Calculated properties

With PBEsol, we obtain for CaRhPtGa2 in P4/nmm a V/N of 18.3 Å³ per atom.
With PBEsol, we obtain for FeF2 in C2/m (remark: not the ground state) a V/N of 12.3 Å³ per atom. Experiment gives FeF2 (P42/mnm) a volume of 12.16 Å³/atom (diffraction).